DFT results

Q: What does MS0 give for AlRh (space group P4/mmm) (on the lattice of AgAl)?
A: The N(E) within ~0.2 eV of E_F is 0.417 states/eV per atom and the avg. Fermi velocity v_F is 7.225 10⁵ m/s.

Task: estimate the r2SCAN meta-GGA result for SrGeCl6 (space group Fm-3m).
Answer: ρ 2.234 g cm⁻³, mean nearest-neighbor separation 2.371 Å, cell parameter a 10.35 Å and mean distance between the Cl site and its first-shell neighbors 2.299 Å

Task: estimate the HSE06 hybrid DFT result for alpha-cristobalite GeO₂.
Answer: calculated bandgap 5.5 eV
When GeO2 (rutile, P42/mnm) is measured, the band gap is 4.68 eV (10 K, optical absorption).

Q: What does r2SCAN+D3(BJ) give for HgCaF₄ (space group P4/mmm)?
A: The 50th-percentile optical transition energy is 11.71 eV.

Q: What does HSE06 hybrid DFT give for Sr3Al2As3P (space group C2)?
A: The minimum optical phonon frequency ω_min at the Γ point (imaginary modes negative) is 58.08 cm⁻¹.

Q: What does GGA-PBEsol give for TiCa₂O₄ (space group I4/mmm) (remark: without LO-TO splitting)?
A: The ω_max(Γ) is 623 cm⁻¹.

Task: estimate the vdW-DF-cx result for Mo₂TiWTe₈ (space group Pmm2) (at 2 GPa).
Answer: N(E) within ~0.4 eV of E_F 0.445 states/eV per atom

Q: What does r2SCAN meta-GGA give for ZrC2 (space group P6/mmm) (on the lattice of ZrB2)?
A: The mean nearest-neighbor separation is 2.069 Å and the mean bond length between the C site and its 3 nearest neighbours is 1.829 Å.

Q: What does RPA@r2SCAN give for RhCsSe₂ (space group P3̄m1)?
A: The heat of formation is -0.8 eV/atom.

Task: estimate the DFT-LDA result for GaSi₂Ge (space group R3m).
Answer: heat of formation 0.3 eV/atom

Task: estimate the GGA-PBEsol result for AlAgSr₂ (space group Amm2).
Answer: compression modulus 29 GPa

Task: estimate the GAM result for RuAl7 (space group Pmmm).
Answer: N(E) within ~0.2 eV of E_F 0.416 states/eV per atom

Task: estimate the GGA-PBEsol result for AuMoV₂ (space group P4/mmm).
Answer: elastic constant C13 162.5 GPa, elastic constant C33 295.1 GPa, elastic constant C44 72.02 GPa, Poisson's ratio ν_H in the Hill approximation 0.350, polycrystalline longitudinal sound velocity 5.242 km s⁻¹ and transverse sound velocity v_t of the polycrystalline aggregate 2.520 km s⁻¹

Task: estimate the HSEsol result for GaCoFeTi (space group F4̄3m).
Answer: calculated lowest direct band-gap energy E_dir 0.957 eV

Task: estimate the HSE06 hybrid DFT result for Pt₂RuSc₃ (space group P4/mmm).
Answer: N(E) within ~0.4 eV of E_F 0.282 states/eV per atom

Task: estimate the r2SCAN meta-GGA result for AlHf₄C₂Te (space group P6̄m2).
Answer: N(E) within ~0.2 eV of E_F 0.187 states/eV per atom

Q: What does DFT-LDA give for Au4PdIn (space group C2/m)?
A: The atomic volume is 17 Å^3/atom.

Q: What does MS2 give for HgGaSe2 (space group R-3m)?
A: The calculated bandgap is 0.0 eV.

Q: What does GGA-PBEsol give for Ni₉CoMn₂ (space group P3̄m1)?
A: The elastic constant C13 is 112.7 GPa, the elastic constant C33 is 413.7 GPa, the elastic constant C44 is 93.68 GPa, the maximum site-projected spin moment is 3.202 μ_B, the Poisson's ratio ν_H in the Hill approximation is 0.283 and the polycrystalline longitudinal sound velocity is 6.261 km s⁻¹.

Task: estimate the GGA-PBEsol result for Pb₃SSeTe (space group P3m1).
Answer: compression modulus 52 GPa

Task: estimate the GGA-PBEsol result for Ga₅AgTa₂ (space group P4/mmm).
Answer: minimum optical phonon frequency ω_min at the Γ point (imaginary modes negative) -44.07 cm⁻¹

Q: What does PET-MAD-S 1.6 (machine-learned potential) give for Sn₂Zn₂Mg₄CaSr (space group Amm2)?
A: The heat of formation is -0.4 eV/atom.

Task: estimate the HISS result for AlB₂ (space group P6/mmm) (-0.5% uniaxial strain along [0001]).
Answer: atomic volume 8 Å^3/atom

Q: What does GGA-PBEsol give for Ni₂Ti (space group Cmcm) (-1% uniaxial strain along [010])?
A: The minimum optical phonon frequency ω_min at the Γ point (imaginary modes negative) is 121.8 cm⁻¹.